Within DFT (PBE), SnSi<sub>5</sub> (space group P3m1, #156) is found to have an elastic stiffness constant C<sub>44</sub> of 45.04 GPa, a ν (Hill average) of 0.233, an empirical Vickers hardness estimate of 7.260 GPa, a v<sub>L</sub> (polycrystal) of 6.615 km/s, a transverse elastic wave velocity in the polycrystal of 3.904 km/s and a Debye temperature from elastic wave velocities of 454.6 K. Within EAM (force field), CuAl<sub>4</sub> (space group R-3m, #166) is found to have an elastic stiffness constant C<sub>44</sub> of 29.61 GPa. HgBa<sub>2</sub>Ca<sub>2</sub>Zn<sub>3</sub>O<sub>8</sub> (space group P4/mmm, #123) was studied in SevenNet-0 (machine-learned potential), where its elastic stiffness constant C<sub>44</sub> equals 18.62 GPa, its ν (Hill average) equals 0.303, its v<sub>L</sub> (polycrystal) equals 4.585 km/s, its transverse elastic wave velocity in the polycrystal equals 2.437 km/s and its Debye temperature from elastic wave velocities equals 324.0 K. Within revPBE, hexagonal-diamond Ge (space group P63/mmc) is found to have an elastic stiffness constant C<sub>44</sub> of 33.49 GPa. Within DFT (LDA), SrMgGe (space group F-43m, #216) (lattice fixed to that of CaMgGe) is found to have an elastic stiffness constant C<sub>44</sub> of 20.50 GPa, a ν (Hill average) of 0.316, a v<sub>L</sub> (polycrystal) of 4.940 km/s, a transverse elastic wave velocity in the polycrystal of 2.563 km/s and a Debye temperature from elastic wave velocities of 295.6 K. Cd<sub>2</sub>HgSTe<sub>2</sub> (space group P3m1, #156) was studied in DFT (PBEsol), where its elastic stiffness constant C<sub>44</sub> equals 12.31 GPa, its ν (Hill average) equals 0.360, its v<sub>L</sub> (polycrystal) equals 3.190 km/s, its transverse elastic wave velocity in the polycrystal equals 1.492 km/s and its Debye temperature from elastic wave velocities equals 159.4 K. NbSn<sub>3</sub>S<sub>8</sub> (space group R-3m, #166) was studied in MACE-MPA-0 (machine-learned potential), where its elastic stiffness constant C<sub>44</sub> equals 17.56 GPa, its ν (Hill average) equals 0.269, its v<sub>L</sub> (polycrystal) equals 4.104 km/s, its transverse elastic wave velocity in the polycrystal equals 2.306 km/s and its Debye temperature from elastic wave velocities equals 266.1 K. Within optB88-vdW, TaIr3 (space group Pm-3m) (on the lattice of FeIr3) is found to have an elastic stiffness constant C<sub>44</sub> of 322.3 GPa, a ν (Hill average) of 0.263, a v<sub>L</sub> (polycrystal) of 6.014 km/s, a transverse elastic wave velocity in the polycrystal of 3.411 km/s and a Debye temperature from elastic wave velocities of 467.6 K. Within PBE+D3, HgCd<sub>2</sub>Te<sub>3</sub> (space group P3m1, #156) is found to have an elastic stiffness constant C<sub>44</sub> of 8.77 GPa, a ν (Hill average) of 0.370, a v<sub>L</sub> (polycrystal) of 2.857 km/s, a transverse elastic wave velocity in the polycrystal of 1.299 km/s and a Debye temperature from elastic wave velocities of 132.5 K. Within PET-OMAD-S (machine-learned potential), SnGe<sub>4</sub>SiN<sub>8</sub> (space group R3m, #160) is found to have an elastic stiffness constant C<sub>44</sub> of 131.6 GPa, a ν (Hill average) of 0.225, an empirical Vickers hardness estimate of 23.59 GPa, a v<sub>L</sub> (polycrystal) of 8.299 km/s, a transverse elastic wave velocity in the polycrystal of 4.946 km/s and a Debye temperature from elastic wave velocities of 751.5 K. Within DFT (PBEsol), NaSr<sub>2</sub>SiI (space group P4mm, #99) is found to have an elastic stiffness constant C<sub>44</sub> of 1.92 GPa and a ν (Hill average) of 0.289. Rh (space group Fm-3m) was studied in DFT (PBEsol), where its elastic stiffness constant C<sub>44</sub> equals 213.6 GPa, its ν (Hill average) equals 0.253, its v<sub>L</sub> (polycrystal) equals 6.490 km/s, its transverse elastic wave velocity in the polycrystal equals 3.733 km/s and its Debye temperature from elastic wave velocities equals 517.9 K. Experiment gives it a C44 of 184 GPa (single crystal), a Poisson's ratio of 0.27, a longitudinal speed of sound of 6 km/s, a transverse speed of sound of 3470 m/s and a Debye temperature of 512 K (compiled low-temperature limit). PtCoNi2Si2 (space group P3m1) was studied in PET-OMat-S (machine-learned potential), where its elastic stiffness constant C<sub>44</sub> equals 54.48 GPa, its ν (Hill average) equals 0.376, its v<sub>L</sub> (polycrystal) equals 5.349 km/s, its transverse elastic wave velocity in the polycrystal equals 2.384 km/s and its Debye temperature from elastic wave velocities equals 351.8 K. Within MACE-MPA-0 (machine-learned potential), ScCu<sub>2</sub>GaO<sub>4</sub> (space group P-3m1, #164) is found to have an elastic stiffness constant C<sub>44</sub> of 25.56 GPa, a ν (Hill average) of 0.344, a v<sub>L</sub> (polycrystal) of 6.120 km/s, a transverse elastic wave velocity in the polycrystal of 2.984 km/s and a Debye temperature from elastic wave velocities of 431.0 K. fluorite-type PtSn<sub>2</sub> was studied in DFT (PBEsol), where its elastic stiffness constant C<sub>44</sub> equals 23.75 GPa. Li<sub>2</sub>AgAl (space group F-43m, #216) (lattice fixed to that of Li<sub>2</sub>AgIn) was studied in DFT (PBEsol), where its elastic stiffness constant C<sub>44</sub> equals 37.94 GPa, its ν (Hill average) equals 0.206, its v<sub>L</sub> (polycrystal) equals 4.121 km/s, its transverse elastic wave velocity in the polycrystal equals 2.508 km/s and its Debye temperature from elastic wave velocities equals 320.8 K. L12 TiZn3 (space group Pm-3m) (on the lattice of TiPd3) was studied in optB88-vdW, where its elastic stiffness constant C<sub>44</sub> equals 86.12 GPa, its ν (Hill average) equals 0.282, its v<sub>L</sub> (polycrystal) equals 5.191 km/s, its transverse elastic wave velocity in the polycrystal equals 2.858 km/s and its Debye temperature from elastic wave velocities equals 384.0 K. Within MACE-MPA-0 (machine-learned potential), Sr<sub>2</sub>TiSnO<sub>6</sub> (space group P4/mmm, #123) is found to have an elastic stiffness constant C<sub>44</sub> of 89.11 GPa, a ν (Hill average) of 0.247, a v<sub>L</sub> (polycrystal) of 7.095 km/s, a transverse elastic wave velocity in the polycrystal of 4.112 km/s and a Debye temperature from elastic wave velocities of 577.3 K. Within DFT (PBEsol), Na<sub>3</sub>CaLaSe<sub>4</sub> (space group P-43m, #215) is found to have an elastic stiffness constant C<sub>44</sub> of 6.48 GPa, a ν (Hill average) of 0.402, a v<sub>L</sub> (polycrystal) of 3.657 km/s, a transverse elastic wave velocity in the polycrystal of 1.482 km/s and a Debye temperature from elastic wave velocities of 157.2 K. Within CHGNet 0.3.0 (machine-learned potential), In<sub>2</sub>MnF<sub>4</sub> (space group I4/mmm, #139) is found to have an elastic stiffness constant C<sub>44</sub> of 3.83 GPa, a ν (Hill average) of 0.385, a v<sub>L</sub> (polycrystal) of 3.160 km/s, a transverse elastic wave velocity in the polycrystal of 1.366 km/s and a Debye temperature from elastic wave velocities of 176.4 K. SnCuPF (space group P4/mmm, #123) was studied in PET-MAD-S 1.6 (machine-learned potential), where its elastic stiffness constant C<sub>44</sub> equals 18.78 GPa, its ν (Hill average) equals 0.291, its v<sub>L</sub> (polycrystal) equals 4.643 km/s, its transverse elastic wave velocity in the polycrystal equals 2.518 km/s and its Debye temperature from elastic wave velocities equals 322.9 K. Within EAM (force field), Co<sub>3</sub>Pt<sub>2</sub>Cu<sub>3</sub> (space group P4mm, #99) is found to have an elastic stiffness constant C<sub>44</sub> of 83.67 GPa, a ν (Hill average) of 0.364, a v<sub>L</sub> (polycrystal) of 4.281 km/s, a transverse elastic wave velocity in the polycrystal of 1.980 km/s and a Debye temperature from elastic wave velocities of 291.2 K. SnMoS4 (space group P-6m2) was studied in MACE-MPA-0+D3(BJ) (machine-learned potential), where its elastic stiffness constant C<sub>44</sub> equals 9.63 GPa and its ν (Hill average) equals 0.287. B2NP (space group P3m1) was studied in SevenNet-l3i5 (machine-learned potential) (remark: doubtful: it relaxed to a cell whose proportions differ from the given one's by over 8%), where its elastic stiffness constant C<sub>44</sub> equals 129.4 GPa. rock-salt BaO (space group Fm-3m, #225) was studied in revPBE+D3(BJ), where its elastic stiffness constant C<sub>44</sub> equals 34.49 GPa. Experimentally, BaO (Fm-3m) has a C44 of 34.4 GPa (rocksalt). Within GFN1-xTB (tight binding), wurtzite InP is found to have an elastic stiffness constant C<sub>44</sub> of 20.31 GPa, a ν (Hill average) of 0.334, an empirical Vickers hardness estimate of 3.813 GPa, a v<sub>L</sub> (polycrystal) of 4.729 km/s, a transverse elastic wave velocity in the polycrystal of 2.360 km/s and a Debye temperature from elastic wave velocities of 263.8 K. Experimentally, InP (F-43m) has a Poisson's ratio of 0.36 and a Knoop hardness of 4.51 GPa. Experimentally, InP (cubic, F-43m) has a Debye temperature of 420 K (300 K). Experimentally, InP (zincblende, F-43m) has a longitudinal speed of sound of 5.13 km/s (300 K) and a transverse speed of sound of 3.103 km/s (300 K, one of two shear modes). Within DFT (PBEsol), β-MoSi<sub>2</sub> (space group P6<sub>2</sub>22, #180) is found to have an elastic stiffness constant C<sub>44</sub> of 148.8 GPa, a ν (Hill average) of 0.210, a v<sub>L</sub> (polycrystal) of 8.258 km/s, a transverse elastic wave velocity in the polycrystal of 5.001 km/s and a Debye temperature from elastic wave velocities of 695.6 K. In experiments on MoSi2 (I4/mmm), the Debye temperature is 684 K. In experiments on MoSi2 (tetragonal, I4/mmm), the Poisson's ratio is 0.165 (298 K, about 95% dense, 5.966 g/cc). Cd2HgSe3 (space group P3m1) was studied in DFT (PBEsol), where its elastic stiffness constant C<sub>44</sub> equals 12.76 GPa, its ν (Hill average) equals 0.371, its v<sub>L</sub> (polycrystal) equals 3.337 km/s, its transverse elastic wave velocity in the polycrystal equals 1.510 km/s and its Debye temperature from elastic wave velocities equals 166.0 K. GaAl<sub>2</sub>N<sub>2</sub>As (space group P3m1, #156) was studied in PET-OMat-S (machine-learned potential), where its elastic stiffness constant C<sub>44</sub> equals 63.99 GPa, its ν (Hill average) equals 0.274, its empirical Vickers hardness estimate equals 9.207 GPa, its v<sub>L</sub> (polycrystal) equals 6.737 km/s, its transverse elastic wave velocity in the polycrystal equals 3.756 km/s and its Debye temperature from elastic wave velocities equals 510.5 K. Within MACE-MPA-0 (machine-learned potential), Ge9Si (space group R3m) is found to have an elastic stiffness constant C<sub>44</sub> of 38.16 GPa, a ν (Hill average) of 0.258, an empirical Vickers hardness estimate of 6.523 GPa, a v<sub>L</sub> (polycrystal) of 5.190 km/s, a transverse elastic wave velocity in the polycrystal of 2.965 km/s and a Debye temperature from elastic wave velocities of 344.7 K. Within EAM (force field), PtPdNi<sub>2</sub> (space group R3m, #160) is found to have an elastic stiffness constant C<sub>44</sub> of 52.79 GPa, a ν (Hill average) of 0.359, a v<sub>L</sub> (polycrystal) of 4.445 km/s, a transverse elastic wave velocity in the polycrystal of 2.084 km/s and a Debye temperature from elastic wave velocities of 297.1 K. wurtzite CdS (space group P63mc) was studied in PET-OMAD-S (machine-learned potential), where its elastic stiffness constant C<sub>44</sub> equals 14.49 GPa, its ν (Hill average) equals 0.374, its v<sub>L</sub> (polycrystal) equals 4.121 km/s, its transverse elastic wave velocity in the polycrystal equals 1.851 km/s and its Debye temperature from elastic wave velocities equals 213.3 K. In the lab, CdS (P63mc) shows a C44 of 15 GPa, a Poisson's ratio of 0.38 (hexagonal, 293 K, polycrystal average from single-crystal data), a longitudinal speed of sound of 4500 m/s (hexagonal, point group 6mm, single crystal, extensional mode), a transverse speed of sound of 1.76 km/s and a Debye temperature of 216 K (calorimetric, low-temperature limit, T = 0; Mn impurity present).